| Compound | Symmetry | Case | Theory | Remark | Result | experiment |
|---|---|---|---|---|---|---|
| magnesium cadmium mercury selenide Mg2CdHgSe4 | Cm | - | hybrid DFT (HSE06) | - | atomic volume 27.8 Å³ per atom | - |
| Ti3TaAl2C2 | P3m1 | - | DFT (r2SCAN) | - | density of states within about 0.2 eV of the Fermi energy 0.340 states/eV per atom | - |
| Ag2In3 | P4/mbm | (100) surface, 7.5 Å film | DFT (r2SCAN) | - | specific surface energy 0.47 J/m² | - |
| hafnium tin selenide HfSn4Se10 | C2/m | Sb substituting for Se (site 4 of 5), 1 out of 20 | PET-OMat-S+D3(BJ) (machine-learned potential) | - | substitutional energy 1.21 eV | - |
| Y-Zr-Zn compound YZrZn | Cmcm | - | SOGGA | - | density of states within about 0.4 eV of the Fermi energy 0.858 states/eV per atom | - |
| Cu2HgSiO4 | Pmn21 | - | DFT (r2SCAN) | - | heat of formation -1.34 eV atom⁻¹ | - |
| PrAlO3 | R-3c | - | HISS | - | maximum site-projected spin moment 1.920 Bohr magnetons | - |
| MgCd4Se5 | I-4 | - | DFT (PBEsol) | - | atomic volume 27.7 Å³ per atom | - |
| indium gallium aluminum nitride In2GaAl3N6 | Pm | - | MGGAC | - | calculated largest eigenvalue gap in the neighborhood of the Fermi level 2.054 eV; calculated HOMO-LUMO gap 2.054 eV | - |
| Bi3TeSe3 | P21/m | - | DFT (r2SCAN) | - | unit-cell parameter a 9.359 Å; unit cell dimension b 4.111 Å; c lattice constant 12.01 Å | - |
| Nb6W | C2/m | - | PET-OMAD-S (machine-learned potential) | - | modulus of rigidity (Hill average) 31.74 GPa; Hill-averaged Young's modulus 89.37 GPa; highest Γ-point phonon frequency of the simulation cell 210.4 cm-1; isotropic Poisson ratio (VRH) 0.408; aggregate compressional wave velocity V_P 4.480 km/s; transverse acoustic velocity v_T in polycrystalline form 1.765 km/s | - |
| molybdenum rhenium sulfide Mo3Re2S10 | Cm | ultrathin sheet, 1-layer | rev-vdW-DF2 | - | VBM depth below vacuum 4.60 eV | - |
| orthorhombic NiGe | Pnma | - | DFT (PBEsol) | - | atomic volume 13.1 Å³ per atom | volume = 13.40 Å³/atom (diffraction) |
| GaAl4P4As | Cm | (010) surface, 7.8 Å film | PBEsol+D3 | - | EA 4.35 eV | - |
| NaAsS2 | C2/c | (001)-oriented surface, 8.2 Å thin film | HSE12 | - | calculated bandgap energy 2.11 eV | bulk NaAsS2 (P21/c): band gap = 2.23 eV |
| In3Al2AsSb4 | C2 | - | hybrid DFT (HSE06) | - | electron effective mass 0.06 mₑ | - |
| Cs2KZrOF5 | I4mm | neutral interstitial H, 30-atom simulation cell, with respect to the elemental phases | DFT (r2SCAN) | - | E_f 2.05 eV | - |
| Sr-Zn-Al compound SrZn2Al5 | Immm | - | DFT (PBEsol) | doubtful | density of states within about 0.4 eV of the Fermi energy 0.300 states/eV per atom | - |
| Sr2Sn3O8 | C2/m | (110) surface, 16.7 Å film | SevenNet-l3i5 (machine-learned potential) | - | specific surface energy 0.91 J/m² | - |
| Au-Cu-Ag compound Au9Cu2Ag | Cmmm | - | PET-OMat-S (machine-learned potential) | - | heat of formation -0.02 eV atom⁻¹ | - |
| lithium barium phosphide LiBaP | P63/mmc | (11-20)-oriented surface, 6.7 Å thin film | hybrid DFT (HSE06) | - | nearest-neighbor distance averaged over all atoms 2.658 Å; vertical distance between the film's topmost and bottommost nuclei 4.597 Å; minimum atomic pair distance r_min 2.331 Å | - |
| Y3RuAl3Sn2 | P31m | neutral Ru-on-Al antisite, 27-atom cell | DFT (PBEsol) | - | density of states within about 0.4 eV of the Fermi energy 0.493 states/eV per atom | - |
| strontium calcium tin oxide SrCaSn2O6 | Pmn21 | F substituting for O (site 4 of 4), 1 out of 24 | hybrid DFT (HSE06) | - | calculated largest eigenvalue gap in the neighborhood of the Fermi level 3.357 eV; calculated HOMO-LUMO gap 0.000 eV | - |
| RhAsS | Pca21 | Ir substituting for Rh, 1 out of 8 | optB86b-vdW | doubtful: it includes the strain energy of another functional's geometry | substitutional energy 0.18 eV | - |
| yttrium vanadium oxide Y2V2O7 | Fd-3m | Ru substituting for vanadium, 1 out of 8 | DFT (PBEsol) | doubtful: the cell isn't fully relaxed | density of states within about 0.4 eV of the Fermi energy 0.458 states/eV per atom; DOS spin polarization near E_F 94.15 %; net spin magnetization integrated over the cell 5 Bohr magnetons; maximum site-projected spin moment 0.917 Bohr magnetons | - |
| Ag2Sn2SiGeSe8 | C2 | - | DFT (r2SCAN) | - | atomic volume 29.5 Å³ per atom | - |
| Y-Sc-In-Al compound YScInAl | P4mm | Hg substituting for In, 1 out of 8 | optB88-vdW | doubtful: it includes the strain energy of another functional's geometry | substitutional energy -0.08 eV | - |
| Sc-Co-Cu compound Sc3CoCu2 | Cmmm | - | DFT (PBEsol) | - | unit-cell parameter a 4.522 Å; unit cell dimension b 13.44 Å; c lattice constant 3.132 Å; density 5.600 g cm⁻³; nearest-neighbor distance averaged over all atoms 2.694 Å; minimum atomic pair distance r_min 2.650 Å | - |
| gold antimonide AuSb | Pnma | Bi substituting for Sb, 1 out of 16 | DFT (r2SCAN) | - | density of states within about 0.4 eV of the Fermi energy 0.347 states/eV per atom | - |
| BaAg2In2 | P4/nmm | (100) surface, 7.2 Å film | DFT (r2SCAN) | doubtful: the cells may differ in a second way, such as a distortion that only some of them made, so their differences needn't come from the stated change | vertical distance between the film's topmost and bottommost nuclei 5.007 Å | - |
| scandium platinum germanide Sc2Pt5Ge | Pbam | - | DFT (LDA) | - | density of states within about 0.4 eV of the Fermi energy 0.578 states/eV per atom | - |
| Ti-Ir-Pd compound Ti6IrPd | Pm-3 | neutral antisite Pd on the Ti sublattice, 32-atom supercell | DFT (r2SCAN) | - | average outward breathing displacement of the defect's nearest neighbours -0.005 Å; maximum host-atom displacement 0.044 Å | - |